First-principles data

Q: What does r2SCAN+rVV10 give for the aluminum bismuth phosphide Al5BiP4 (No. 166)?
A: The magnetic moment is 0.00 μ_B/atom.

Task: estimate the PBEsol+DMFT at 600 K with a fixed double counting result for WMn2Al2Si4 (I4/mmm) (double counting: fixed, bands: pbesol, kelvin: 600).
Answer: relative DMFT spectral weight of the magnetic ions at the poorer gap edge (taken as 0 for no gap or a gap set by a wide band) 0.00 %

Task: estimate the r2SCAN+U result for B4Cr2H3Li2O12 (No. 1).
Answer: calculated direct band gap 0.58 eV

Q: What does r2SCAN give for GeO2Si2 (No. 5)?
A: The density ρ is 3.07 g/cm3, the E_compound − E_competing phases is 60 meV per atom and the cohesion energy is 5.53 eV per atom.

Task: estimate the r2SCAN+U result for CuMgFeO4 (Imma).
Answer: calculated bandgap energy 0.60 eV

Task: estimate the r2SCAN+rVV10 result for the (001) surface of Cl2Mn2Te (No. 119).
Answer: E_surf 0.14 J/m^2

Task: estimate the r2SCAN+rVV10 result for As2PdS4 (No. 14).
Answer: magnetic moment 0.00 μ_B/atom

Q: What does HSE06 give for LiInSe2 (Pna21)?
A: The formation energy per atom is -1.01 eV per atom.

Task: estimate the r2SCAN+rVV10 result for the hafnium aluminum phosphide Hf6AlP2 (No. 130).
Answer: magnetic moment 0.00 μ_B/atom

Q: What does r2SCAN give for the nickel molybdenum nitride NiMoN2 (No. 194)?
A: The density ρ is 6.94 g/cm3, the E_compound − E_competing phases is 166 meV per atom, the cohesion energy is 5.13 eV per atom and the density of states at the Fermi level is 0.54 per eV per atom.

Task: estimate the r2SCAN+rVV10 result for defect stannite zinc indium selenide.
Answer: V/N 26.9 Å³/atom
In the lab, ZnIn2Se4 (I-4) shows a volume of 26.60 Å³/atom (diffraction).

Task: estimate the r2SCAN result for the Nb-Tc-Bi compound Nb6TcBi (No. 200).
Answer: magnetic moment 0.00 μ_B/atom